CoAuCuIn in F-43m, (110) face, d_slab = 4.3 Å / PW91 / density of states within about 0.2 eV of the Fermi level: 1.127 states/eV per atom
monoclinic NaNiO2 / vdW-DF-cx (remark: doubtful) / density of states within about 0.2 eV of the Fermi level: 0.212 states/eV per atom / spin polarisation near the Fermi level: 92.29 %
Ca2Au2Pb in P4/mbm, (100) face, d_slab = 7.9 Å / PBEsol (remark: doubtful) / density of states within about 0.2 eV of the Fermi level: 0.591 states/eV per atom
CoNiGeSi in P2_1, (001) face, d_slab = 4.6 Å / PBEsol / density of states within about 0.2 eV of the Fermi level: 0.769 states/eV per atom
L12 VPt3, (111) face, d_slab = 6.7 Å / BLYP / density of states within about 0.2 eV of the Fermi level: 1.263 states/eV per atom / spin polarisation near the Fermi level: 46.08 % / largest spin moment on one atom: 1.581 μB
CuAl3 in Pm-3m, (111) face, d_slab = 6.8 Å / PBEsol (remark: doubtful) / density of states within about 0.2 eV of the Fermi level: 0.415 states/eV per atom
WMo2AlN4 in Cm, (010) face, d_slab = 4.6 Å / r²SCAN / density of states within about 0.2 eV of the Fermi level: 0.231 states/eV per atom
B27 FeB / BLYP / density of states within about 0.2 eV of the Fermi level: 0.811 states/eV per atom / spin polarisation near the Fermi level: -65.27 % / largest spin moment on one atom: 1.258 μB; vs expt.: ordered moment 1.1 μB (for Fe, 4 K, magnetisation)